YVO4 [I41/amd], based on the r2SCAN crystal structure; HISS; computed Eg: 5.21 eV [observed: band gap 3.8 eV (zircon, single crystal, optical absorption and reflectance)]
tetragonal BaC2 [I4/mmm]; r²SCAN0; computed Eg: 3.79 eV
K3B6O10Cl [R3m]; HSE06 hybrid DFT; computed Eg: 6.91 eV
Tb4GaSbS9 [Aea2]; HSE06 hybrid DFT (remark: 4f levels left out); computed Eg: 3.13 eV [observed: band gap 2.44 eV (orthorhombic)]
CdMoTeO6 [P-421m]; MS2; computed Eg: 3.35 eV [observed: band gap 3.59 eV (tetragonal)]
gurimite (Ba3V2O8); HSE06 hybrid DFT; computed Eg: 5.49 eV [observed: band gap 3.8 eV (powder, diffuse reflectance)]
spinel-type K2Zn(CN)4; LAK; computed Eg: 6.48 eV
BaHo2ZnO5 [Pnma]; BLYP (remark: 4f levels left out); computed Eg: 3.15 eV
CsCuZrS3 [Cmcm], based on the r2SCAN crystal structure; DD-r²SCANH with spin-orbit coupling; computed Eg: 1.74 eV [observed: band gap 1.42 eV (diffuse reflectance)]
K2B4O7 [P-1]; r²SCANh; computed Eg: 6.38 eV
tetragonal PbTiO3 [P4mm], on the r2SCAN structure; DD-RSH-CAM with spin-orbit coupling; computed Eg: 3.75 eV
Ba2HgS5 [Pnma]; PBE0; computed Eg: 3.44 eV